Calculated properties

crystal & space group & case & functional & remark & result & expt. \\
\hline
Ba3Mn2O6 & I4/mmm & absolute temperature 300 K & r2SCAN+U & - & κL,a 4.3 W m⁻¹ K⁻¹; lattice thermal conductivity along the b axis 4.3 W m⁻¹ K⁻¹; κ_lat (c axis) 3.0 W m⁻¹ K⁻¹ & - \\
AcHICl & R3m & absolute temperature 600 K & r2SCAN+rVV10 & - & κL,a 2.7 W m⁻¹ K⁻¹; lattice thermal conductivity along the b axis 2.7 W m⁻¹ K⁻¹; κ_lat (c axis) 0.45 W m⁻¹ K⁻¹ & - \\
Ca2NbWO6 & P21/c & at 600 K & r2SCAN+U & - & κL,a 2.9 W m⁻¹ K⁻¹; lattice thermal conductivity along the b axis 2.8 W m⁻¹ K⁻¹; κ_lat (c axis) 2.8 W m⁻¹ K⁻¹ & - \\
MgV(CO3)2 & R-3 & at 600 K & r2SCAN+U & - & κL,a 8.5 W m⁻¹ K⁻¹; lattice thermal conductivity along the b axis 8.5 W m⁻¹ K⁻¹; κ_lat (c axis) 6.9 W m⁻¹ K⁻¹ & - \\
Li3Sc(BO3)2 & P21/c & absolute temperature 300 K & r²SCAN & - & κL,a 6.0 W m⁻¹ K⁻¹; lattice thermal conductivity along the b axis 5.0 W m⁻¹ K⁻¹; κ_lat (c axis) 5.6 W m⁻¹ K⁻¹ & - \\
CaAl2Si2-type BaCd2As2 & P-3m1 & absolute temperature 300 K & r2SCAN+rVV10 & - & lattice thermal conductivity κL 3.7 W m⁻¹ K⁻¹; κ_lat without phonon-isotope scattering 3.7 W m⁻¹ K⁻¹; phonon thermal conductivity for a grain size of 100 nm 2.2 W m⁻¹ K⁻¹; lattice component of thermal diffusivity 2.5 mm²/s; volumetric specific heat at constant volume 1.48 MJ/(m³ K); heat-capacity-weighted mean anharmonic linewidth relative to frequency (%) 2.6 & thermal conductivity 2.8 W/(m K) (polycrystal, 300 K, less the electrons' part) \\
UP2S7 & Fddd & at 600 K & r2SCAN+rVV10 & - & lattice thermal conductivity κL 0.78 W m⁻¹ K⁻¹; κ_lat without phonon-isotope scattering 0.79 W m⁻¹ K⁻¹; phonon thermal conductivity for a grain size of 100 nm 0.59 W m⁻¹ K⁻¹; lattice component of thermal diffusivity 0.51 mm²/s; volumetric specific heat at constant volume 1.54 MJ/(m³ K); heat-capacity-weighted mean anharmonic linewidth relative to frequency (%) 3.4 & - \\
spinel Y2CdS4 & Fd-3m & absolute temperature 300 K & r2SCAN+rVV10 & - & lattice thermal conductivity κL 5.7 W m⁻¹ K⁻¹; κ_lat without phonon-isotope scattering 5.7 W m⁻¹ K⁻¹; phonon thermal conductivity for a grain size of 100 nm 2.7 W m⁻¹ K⁻¹; lattice component of thermal diffusivity 3.7 mm²/s; volumetric specific heat at constant volume 1.52 MJ/(m³ K); heat-capacity-weighted mean anharmonic linewidth relative to frequency (%) 1.5 & - \\
ZnGaON & Pmc21 & absolute temperature 600 K & r²SCAN & - & κL,a 18 W m⁻¹ K⁻¹; lattice thermal conductivity along the b axis 15 W m⁻¹ K⁻¹; κ_lat (c axis) 17 W m⁻¹ K⁻¹ & - \\
Ba2ZnP2 & Ibam & absolute temperature 300 K & r2SCAN+rVV10 & - & κL,a 2.2 W m⁻¹ K⁻¹; lattice thermal conductivity along the b axis 1.7 W m⁻¹ K⁻¹; κ_lat (c axis) 2.6 W m⁻¹ K⁻¹ & - \\
MgCrBO4 & Pnma & absolute temperature 300 K & r2SCAN+U & - & lattice thermal conductivity κL 22 W m⁻¹ K⁻¹; κ_lat without phonon-isotope scattering 22 W m⁻¹ K⁻¹; phonon thermal conductivity for a grain size of 100 nm 13 W m⁻¹ K⁻¹; lattice component of thermal diffusivity 7.7 mm²/s; volumetric specific heat at constant volume 2.83 MJ/(m³ K); heat-capacity-weighted mean anharmonic linewidth relative to frequency (%) 0.70 & - \\
Ba2H3Br & P-3m1 & absolute temperature 300 K & r²SCAN & - & lattice thermal conductivity κL 2.5 W m⁻¹ K⁻¹; κ_lat without phonon-isotope scattering 2.6 W m⁻¹ K⁻¹; phonon thermal conductivity for a grain size of 100 nm 2.2 W m⁻¹ K⁻¹; lattice component of thermal diffusivity 1.9 mm²/s; volumetric specific heat at constant volume 1.31 MJ/(m³ K); heat-capacity-weighted mean anharmonic linewidth relative to frequency (%) 3.7 & - \\
Cu2ZnSiS4 & Pc & absolute temperature 600 K & r²SCAN & - & κL,a 3.0 W m⁻¹ K⁻¹; lattice thermal conductivity along the b axis 2.6 W m⁻¹ K⁻¹; κ_lat (c axis) 2.8 W m⁻¹ K⁻¹ & - \\
NASICON-type RbHf2(PO4)3 & - & absolute temperature 300 K & r²SCAN & - & κL,a 1.4 W m⁻¹ K⁻¹; lattice thermal conductivity along the b axis 1.4 W m⁻¹ K⁻¹; κ_lat (c axis) 1.3 W m⁻¹ K⁻¹ & - \\
Y(CN2)F & Cmcm & absolute temperature 300 K & r²SCAN & - & lattice thermal conductivity κL 7.0 W m⁻¹ K⁻¹; κ_lat without phonon-isotope scattering 7.0 W m⁻¹ K⁻¹; phonon thermal conductivity for a grain size of 100 nm 5.3 W m⁻¹ K⁻¹; lattice component of thermal diffusivity 2.8 mm²/s; volumetric specific heat at constant volume 2.47 MJ/(m³ K); heat-capacity-weighted mean anharmonic linewidth relative to frequency (%) 1.8 & - \\
Ni(O2)F & C2221 & absolute temperature 300 K & r2SCAN+U & metallic, and in good metals electrons carry most of the heat; the lattice part leaves out scattering by electrons, so may be too high & lattice thermal conductivity κL 2.2 W m⁻¹ K⁻¹; κ_lat without phonon-isotope scattering 2.2 W m⁻¹ K⁻¹; phonon thermal conductivity for a grain size of 100 nm 1.9 W m⁻¹ K⁻¹; lattice component of thermal diffusivity 0.68 mm²/s; volumetric specific heat at constant volume 3.19 MJ/(m³ K); heat-capacity-weighted mean anharmonic linewidth relative to frequency (%) 6.9 & - \\
Li4NH & I41/a & absolute temperature 300 K & r²SCAN & - & κL,a 7.9 W m⁻¹ K⁻¹; lattice thermal conductivity along the b axis 7.9 W m⁻¹ K⁻¹; κ_lat (c axis) 7.7 W m⁻¹ K⁻¹ & - \\
MnInAlS4 & I-4 & at 300 K & r²SCAN & - & lattice thermal conductivity κL 7.8 W m⁻¹ K⁻¹; κ_lat without phonon-isotope scattering 7.8 W m⁻¹ K⁻¹; phonon thermal conductivity for a grain size of 100 nm 3.6 W m⁻¹ K⁻¹; lattice component of thermal diffusivity 4.9 mm²/s; volumetric specific heat at constant volume 1.58 MJ/(m³ K); heat-capacity-weighted mean anharmonic linewidth relative to frequency (%) 0.95 & - \\
PtS2 & Fd-3m & absolute temperature 300 K & r²SCAN & - & lattice thermal conductivity κL 41 W m⁻¹ K⁻¹; κ_lat without phonon-isotope scattering 43 W m⁻¹ K⁻¹; phonon thermal conductivity for a grain size of 100 nm 11 W m⁻¹ K⁻¹; lattice component of thermal diffusivity 24 mm²/s; volumetric specific heat at constant volume 1.74 MJ/(m³ K); heat-capacity-weighted mean anharmonic linewidth relative to frequency (%) 0.22 & PtS2 (P-3m1): thermal conductivity 85.6 W/(m K) (film, 4 nm, in the basal plane, 295 K, optothermal Raman) \\
SrIr2P2 & P3221 & absolute temperature 600 K & r²SCAN & - & κL,a 2.6 W m⁻¹ K⁻¹; lattice thermal conductivity along the b axis 2.6 W m⁻¹ K⁻¹; κ_lat (c axis) 4.5 W m⁻¹ K⁻¹ & - \\
P2Te2O9 & Cc & absolute temperature 300 K & r²SCAN & - & lattice thermal conductivity κL 2.5 W m⁻¹ K⁻¹; κ_lat without phonon-isotope scattering 2.5 W m⁻¹ K⁻¹; phonon thermal conductivity for a grain size of 100 nm 1.8 W m⁻¹ K⁻¹; lattice component of thermal diffusivity 1.2 mm²/s; volumetric specific heat at constant volume 2.13 MJ/(m³ K); heat-capacity-weighted mean anharmonic linewidth relative to frequency (%) 2.4 & - \\
MnF4 & I41/a & absolute temperature 600 K & r2SCAN+U & - & κL,a 1.9 W m⁻¹ K⁻¹; lattice thermal conductivity along the b axis 1.9 W m⁻¹ K⁻¹; κ_lat (c axis) 0.63 W m⁻¹ K⁻¹ & - \\
4H-ZnS & - & absolute temperature 600 K & r²SCAN & - & κL,a 13 W m⁻¹ K⁻¹; lattice thermal conductivity along the b axis 13 W m⁻¹ K⁻¹; κ_lat (c axis) 13 W m⁻¹ K⁻¹ & - \\
MgZrPd2Bi2 & I-42d & absolute temperature 600 K & r²SCAN & metallic, and in good metals electrons carry most of the heat; the lattice part leaves out scattering by electrons, so may be too high & κL,a 2.4 W m⁻¹ K⁻¹; lattice thermal conductivity along the b axis 2.4 W m⁻¹ K⁻¹; κ_lat (c axis) 2.3 W m⁻¹ K⁻¹ & - \\
CdMn2O4 & I41/amd & at 300 K & r2SCAN+U & - & lattice thermal conductivity κL 8.7 W m⁻¹ K⁻¹; κ_lat without phonon-isotope scattering 8.8 W m⁻¹ K⁻¹; phonon thermal conductivity for a grain size of 100 nm 6.3 W m⁻¹ K⁻¹; lattice component of thermal diffusivity 3.3 mm²/s; volumetric specific heat at constant volume 2.69 MJ/(m³ K); heat-capacity-weighted mean anharmonic linewidth relative to frequency (%) 1.9 & - \\
La2Hf2O5S2 & I4/mmm & absolute temperature 600 K & r²SCAN & - & lattice thermal conductivity κL 4.6 W m⁻¹ K⁻¹; κ_lat without phonon-isotope scattering 4.6 W m⁻¹ K⁻¹; phonon thermal conductivity for a grain size of 100 nm 3.4 W m⁻¹ K⁻¹; lattice component of thermal diffusivity 2.1 mm²/s; volumetric specific heat at constant volume 2.21 MJ/(m³ K); heat-capacity-weighted mean anharmonic linewidth relative to frequency (%) 3.9 & - \\
YCoB2 & Pnma & absolute temperature 600 K & r²SCAN & - & lattice thermal conductivity κL 11 W m⁻¹ K⁻¹; κ_lat without phonon-isotope scattering 11 W m⁻¹ K⁻¹; phonon thermal conductivity for a grain size of 100 nm 7.8 W m⁻¹ K⁻¹; lattice component of thermal diffusivity 3.4 mm²/s; volumetric specific heat at constant volume 3.30 MJ/(m³ K); heat-capacity-weighted mean anharmonic linewidth relative to frequency (%) 1.6 & - \\
Zr2Pt2GaBi & I-42d & at 600 K & r²SCAN & - & κL,a 4.3 W m⁻¹ K⁻¹; lattice thermal conductivity along the b axis 4.3 W m⁻¹ K⁻¹; κ_lat (c axis) 4.1 W m⁻¹ K⁻¹ & - \\
ordered Cr2Se1.5S1.5 & R3 & absolute temperature 300 K & r²SCAN & - & κL,a 10 W m⁻¹ K⁻¹; lattice thermal conductivity along the b axis 10 W m⁻¹ K⁻¹; κ_lat (c axis) 6.9 W m⁻¹ K⁻¹ & - \\
La2W3O12 & C2/c & absolute temperature 600 K & r²SCAN & - & κL,a 1.2 W m⁻¹ K⁻¹; lattice thermal conductivity along the b axis 1.1 W m⁻¹ K⁻¹; κ_lat (c axis) 1.1 W m⁻¹ K⁻¹ & - \\
BeS & P42/mnm & absolute temperature 600 K & r²SCAN & - & lattice thermal conductivity κL 27 W m⁻¹ K⁻¹; κ_lat without phonon-isotope scattering 28 W m⁻¹ K⁻¹; phonon thermal conductivity for a grain size of 100 nm 17 W m⁻¹ K⁻¹; lattice component of thermal diffusivity 11 mm²/s; volumetric specific heat at constant volume 2.52 MJ/(m³ K); heat-capacity-weighted mean anharmonic linewidth relative to frequency (%) 1.4 & - \\
AgScSnS4 & Imma & absolute temperature 300 K & r²SCAN & - & lattice thermal conductivity κL 2.2 W m⁻¹ K⁻¹; κ_lat without phonon-isotope scattering 2.2 W m⁻¹ K⁻¹; phonon thermal conductivity for a grain size of 100 nm 1.4 W m⁻¹ K⁻¹; lattice component of thermal diffusivity 1.3 mm²/s; volumetric specific heat at constant volume 1.70 MJ/(m³ K); heat-capacity-weighted mean anharmonic linewidth relative to frequency (%) 2.9 & - \\